First-principles data

rhombohedral GaAlSc2O6 (R-3), under 15 GPa by GGA-PBE -> calculated smallest direct gap 4.556 eV
Li5Sb (R32), +1.6% biaxial strain in the (0001) plane, other dimensions held by GGA-PBE -> mean distance to the nearest neighbour 2.900 Å, shortest distance from Li to its first shell of neighbours 2.888 Å, longest distance from Li to its first shell of neighbours 3.178 Å
LaO2 (Fm-3m), at 4 GPa by rSCAN -> volume 15.2 Å³/atom
monoclinic ordered MoTe1.75S0.25 (Cm), under biaxial strain of -3% in the (001) plane by rev-vdW-DF2 -> lattice constant a 27.73 Å, lattice constant b 3.381 Å, lattice constant c 6.094 Å, density 7.771 g/cm³, mean distance to the nearest neighbour 2.638 Å, shortest distance from S to its first shell of neighbours 2.429 Å
cubic InPr3O (Pm-3m) by MACE-MPA-0 (machine-learned potential) -> volume 25.4 Å³/atom; vs experiment: volume = 24.73 Å³/atom (120 K, diffraction)
tetragonal ordered HgSe0.8Te0.2 (I-4m2), uniaxial [001] strain of +2%, laterally clamped by Stillinger-Weber (force field) -> lowest optical phonon at the zone centre (negative if imaginary) 32.85 cm⁻¹
Se (P3121), +3% biaxial strain in the (0001) plane by PBE+D3(BJ) -> hole mass (harmonic mean over directions) 0.289 m_e, energy relative to the unstrained cell 3.655 meV/atom, mean in-plane stress, positive in tension 0.740 GPa; vs experiment: unstrained Se (trigonal, P3121): hole mass = 1.4 m_e (density-of-states)
orthorhombic CO2 (Ima2) by GGA-PBEsol -> longest distance from C to its first shell of neighbours 1.406 Å
tetragonal AlNO4 (I-4) by GGA-PBEsol -> bulk modulus 51 GPa
bct Sn (I4/mmm) by GGA-PBEsol -> elastic constant C13 51.09 GPa, elastic constant C33 82.72 GPa, elastic constant C44 14.43 GPa, Poisson's ratio (Hill average) 0.379, longitudinal speed of sound in a polycrystal 3.154 km/s, transverse speed of sound in a polycrystal 1.390 km/s; vs experiment: Sn (I41/amd): Poisson's ratio = 0.33 (293 K, annealed), longitudinal speed of sound = 3380 m/s (293 K), transverse speed of sound = 1.67 km/s (293 K, isotropic solid)
PbMgCdSn2S5 (Fmm2), I4mm order with 0% unlike pairs by PET-MAD-S 1.6 (machine-learned potential) -> energy relative to the I4mm order with 40% unlike pairs 6.027 meV/atom
In5GaP6 (P3m1) by LDA -> calculated band gap 0.45 eV